Calculated properties

formula  symmetry  case  theory  remark  result  lab value
orthorhombic Ru3Ni  Pmm2  ε_biax = -0.75% in the (001) plane  vdW-DF-cx  -  DOS within ~0.2 eV of EF 1.025 states/eV per atom; ⟨vF⟩ 3.460 10⁵ m/s  -
orthorhombic Na2CdPb  Cmcm  -  DFT (PBEsol)  -  bulk modulus K 19 GPa  -
trigonal Sc2In3YSb6  P3m1  -  DFT (r2SCAN)  -  DOS within ~0.4 eV of EF 0.405 states/eV per atom  -
cubic VAu3  Pm-3m  -  SOGGA  -  theoretical band gap 0.00 eV  -
orthorhombic Gd3Fe3AlGa2  Amm2  -  PET-OMat-S (machine-learned potential)  without LO-TO splitting  highest phonon wavenumber at q = 0 (without LO–TO splitting) 233 cm^-1  -
tetragonal ordered Hf0.25Ti0.75V2N  I4mm  -  PET-OMat-S (machine-learned potential)  -  lowest zone-center optical phonon frequency (negative if imaginary) 99.81 cm^-1  -
orthorhombic aluminum orthotantalate  Cmcm  -  DFT (PBEsol)  -  arithmetic mean of the Voigt and Reuss shear moduli 49.78 GPa; polycrystalline Young's modulus (Hill) 127.6 GPa; Poisson's ratio (Voigt–Reuss–Hill average) 0.282; polycrystalline longitudinal elastic wave velocity vl 5.086 km/s; polycrystalline transverse sound velocity 2.802 km/s  -
rhombohedral ordered SnSi2.5Ge0.5C3  R3m  under 2.5 GPa  DFT (r2SCAN)  -  a 3.278 angstrom; lattice parameter c 58.39 angstrom; density ρ 4.790 g/cc; mean NN distance 1.945 angstrom; d_min(C–first shell) 1.818 angstrom; maximum distance from C to its first-shell neighbors 2.200 angstrom  -
MgGaSiN3  Cc  +2% biaxial strain in the (001) plane, other dimensions held  SevenNet-l3i5 (machine-learned potential)  -  strain energy 11.36 meV per atom; average of the two in-plane principal stresses (tension taken as positive) 7.800 GPa  -
orthorhombic HfCoSi  Pnma  -  mBEEF  -  theoretical band gap 0.00 eV  -
BaAl4S7  C2/c  -  DFT (r2SCAN)  -  theoretical smallest direct gap 3.348 eV  -
Cs2KTiF6  Fm-3m  -2.25% biaxial strain in the (111) plane  DFT-LDA  -  net magnetization 0.10 μ_B/atom  -
SnO2  Fd-3m  -  hybrid DFT (HSE06)  -  theoretical smallest direct gap 3.671 eV  SnO2 (P42/mnm): band gap = 3.5 eV (approximate)
tetragonal Hg8Ge  I4/mmm  -  WC  -  DOS within ~0.2 eV of EF 0.416 states/eV per atom  -
trigonal In2PdAu3Sn3  P3m1  -  vdW-DF2  -  theoretical band gap 0.00 eV  -
monoclinic InGa3N3Sb  Cm  ε_biax = -1.2% in the (001) plane  DFT (r2SCAN)  -  DOS within ~0.2 eV of EF 0.172 states/eV per atom; average of the two in-plane principal stresses (tension taken as positive) -1.042 GPa  -
monoclinic Bi2YS4I  C2/m  -  hybrid DFT (HSE06)  -  theoretical smallest direct gap 2.097 eV  -
triclinic IBr3  P-1  under 2 GPa  DFT-LDA  -  theoretical band gap 0.79 eV  -
cubic potassium chlorostannate  Fm-3m  ε_biax = +2% in the (001) plane  DFT (PBEsol)  -  cell volume per atom 27.6 Å³ per atom  unstrained K2SnCl6 (Fm-3m): volume = 27.64 Å³/atom (diffraction)
Fe2PtAl3  P4/mmm  -1% uniaxial strain along [100]  PBEsol+DMFT  -  maximum PM-phase persistent d-shell moment 0.348 μB; max. d-shell μ_inst 1.641 μB; quasiparticle mass renormalization 1.459  -
rhombohedral SrLa2SnO6  R-3  -  DFT (PBEsol)  -  C13 39.38 GPa; C33 137.9 GPa; C44 38.20 GPa; Poisson's ratio (Voigt–Reuss–Hill average) 0.284; polycrystalline longitudinal elastic wave velocity vl 5.059 km/s; polycrystalline transverse sound velocity 2.777 km/s  -
rhombohedral ordered K0.5Na0.5SrCl3  R3  ε_biax = -0.8% in the (10-10) plane  DFT-LDA  -  theoretical band gap 5.11 eV  -
monoclinic CdAsP  C2  under 1 GPa  DFT-LDA  -  DOS within ~0.2 eV of EF 0.307 states/eV per atom  -
orthorhombic Sr3GeO  Pnma  under 4 GPa  MN12-SX  -  theoretical band gap 0.67 eV  -
TaRuCoAl  Pmmm  -  PBEsol+SOC  -  net magnetization 0.16 μ_B/atom  -
monoclinic Pb5ZnSe6  C2/m  +3% strain applied along the [001] axis  DFT (r2SCAN)  -  cell volume per atom 28.6 Å³ per atom  -
Cu4ZnHgSn2Se4Te4  Amm2  -  vdW-DF2  -  DOS within ~0.4 eV of EF 0.203 states/eV per atom  -
epsilon-trinickel nitride  -  +0.5% strain applied along the [1-100] axis  hybrid DFT (HSE06)  -  DOS within ~0.2 eV of EF 0.327 states/eV per atom  -
FeIr4Zn2Sn  P4/mmm  -  MACE-MPA-0 (machine-learned potential)  doubtful: it relaxed to a cell whose proportions differ from the given one's by over 8%  enthalpy of formation -0.11 eV/atom  -
monoclinic In2GaSb3  C2/c  -  DFT (PBEsol)  -  DOS within ~0.4 eV of EF 0.565 states/eV per atom; ΔE relative to the Immm configuration -1.730 meV per atom  -
orthorhombic Mo2Ni3Au3  Pmmn  -  SOGGA11  -  DOS within ~0.4 eV of EF 1.123 states/eV per atom  -
tetragonal CrPd3  I4/mmm  ε_biax = -1.6% in the (001) plane  DFT (PBEsol)  -  DOS within ~0.2 eV of EF 1.272 states/eV per atom; spin polarisation near the Fermi level 56.06 %; largest atomic spin magnetic moment 2.601 μB; MAE per atom (> 0 for easy axis) -0.028 meV per atom; magnetocrystalline anisotropy energy per unit volume (positive values favor an easy axis) -0.326 MJ/m³; mL (most magnetic element) 0.029 μB  -